rocksalt LaS was studied in AM05, where its C44 equals 24.01 GPa, its polycrystalline Poisson's ratio ν (Hill average) equals 0.288, its longitudinal sound velocity v$_l$ (polycrystalline) equals 5.009 km/s, its transverse elastic wave velocity in the polycrystal equals 2.732 km/s and its θ$_D$ from the mean sound velocity equals 312.4 K. In experiments on it, the Debye temperature is 276 K (calorimetric, low-temperature specific heat).
Within PET-MAD-S 1.6 (machine-learned potential), Ca$_2$Pb$_3$Ga$_3$ (space group P$\bar{4}$m2, tetragonal) is found to have a C44 of 13.48 GPa.